DFT results

sulvanite Cu3NbSe4 (P-43m); r²SCAN+rVV10; bulk modulus: 42 GPa
Na₃AgIn₂ (Fd3̄m, No. 227); r²SCAN; net magnetic moment: 0.00 μB/atom
Cu₁₆NbP₁₅N₃₂ (I4̄, No. 82); r²SCANh; computed band gap with spin-orbit coupling: 2.42 eV; density: 5.40 g/cm³; energy above competing phases: 19 meV/atom
HoRh₂Sn (I4/mmm, No. 139); r²SCAN; volume: 17.7 Å³/atom
chrome carbide(011) surface (Cmcm, No. 63); r²SCAN; surface energy: 1.98 J/m2
calcium dialuminate (C2/c, No. 15); r²SCAN+U, scaled to measurement; energy of Mn²⁺'s emission from r2SCAN+U: 2.32 eV
CdC₂O₂N₂H₆I₂(010) surface (P1̄, No. 2); r²SCAN+rVV10; ionization energy: 5.77 eV
layered perovskite Sr2MoO4 (I4/mmm); r²SCAN+rVV10; largest atomic moment: 0.84 μB; magnetisation: 0.00 T; size of the spin polarisation at Fermi level: 0.00 %; lead of parallel spins over the best other order: -73 meV per magnetic atom
ZnSc2S4 (Fd-3m); r²SCAN; density: 3.26 g/cm³; energy above competing phases: 3 meV/atom; cohesive energy: 4.90 eV/atom
Zr3PbC (Pm-3m), (111) surface; r²SCAN; work function: 3.84 eV
LiCaBr₃ (P2₁/m, No. 11); r²SCAN+rVV10; formation energy: -2.06 eV/atom
Cr₄₇C₄₈P (P6̄2m, No. 189); GGA-PBEsol; computed band gap: 0.00 eV
CsCl-type TmCd (Pm3̄m, No. 221); r²SCAN (remark: 4f moments left out); net magnetic moment: 0.00 μB/atom
ZnGa₄Sb₄Te (R3m, No. 160); HSE; computed least direct gap: 0.82 eV; computed band gap with spin-orbit coupling: 0.58 eV
magnesium chromite (Fd3̄m, No. 227); r²SCAN+U+rVV10; volume: 10.3 Å³/atom; vs measured: volume = 10.32 Å³/atom (293 K, diffraction)
HfTi3CN3 (Pm-3m); RPA on RPBE's orbitals, for r²SCAN's lowest face; surface energy by the RPA: 1.77 J/m²
gold(I) sulfide (Pn3̄m, No. 224); HSEsol; net magnetic moment: 0.00 μB/atom
Cd2ZnO3 (Imm2); HSE; computed band gap: 1.27 eV
Ca6Al7O16 (I-43d); HSE; computed band gap: 0.00 eV
Na₃SnTaSi₃O₁₂ (Cc, No. 9); HSE; computed least direct gap: 5.73 eV
Ca₃BN₃(110) surface (P4/mmm, No. 123); r²SCAN; surface energy: 0.69 J/m2
Sr2MgWO6 (P21/c); r²SCAN+rVV10; volume: 12.2 Å³/atom
Fe₁₁Co₅ (P4/mmm, No. 123); the RPA on formation and cohesion (on r²SCAN's orbitals) (remark: from ferromagnetic hcp Co); formation energy by the RPA: -0.05 eV per atom
HoPdSn(010) surface (Pnma, No. 62); r²SCAN; work function: 3.98 eV